Simulation summary

Q: What does M08-SO give for Sc6S2Se2Te5 (C2/m)?
A: The theoretical band gap is 3.41 eV.

Task: estimate the rVV10 result for Ni2LuGe2 (I4/mmm).
Answer: theoretical band gap 0.00 eV

Task: estimate the mBEEF result for Pt7Mn (Cmmm).
Answer: theoretical band gap 0.00 eV

Q: What does HSE06+D3(BJ) give for C4H4As8 (P21/c)?
A: The theoretical band gap is 0.85 eV.

Q: What does DFT-LDA give for ordered Ga0.875Al0.125Te0.25Se0.75 (P3m1)?
A: The theoretical band gap is 0.63 eV.

Task: estimate the HSE06@PBE result for Hf2N2O (C2/m) (+2% biaxial strain in the (001) plane, other dimensions held).
Answer: theoretical band gap 3.25 eV

Task: estimate the rev-vdW-DF2 result for zirconium molybdate (P-3m1) (at 6 gigapascals).
Answer: theoretical band gap 2.94 eV

Task: estimate the DFT-LDA result for Al2ScLaO6 (P4/mmm).
Answer: theoretical band gap 1.89 eV

Task: estimate the DFT (r2SCAN) result for Sr2SiPtO6 (I4/m).
Answer: theoretical band gap 0.75 eV

Q: What does HSE06+D3 give for Bi3S3O2 (I4/mmm) (at 1 GPa)?
A: The theoretical band gap is 0.74 eV.

Task: estimate the DFT (r2SCAN) result for bcc strontium (under biaxial strain of +1.5% in the (111) plane).
Answer: theoretical band gap 0.00 eV
Measurements on unstrained Sr (Fm-3m) find a band gap of 0 eV (a metal, no gap).

Q: What does evGW0@r2SCAN give for Ca5O4Se (C2/m)?
A: The theoretical band gap is 3.66 eV.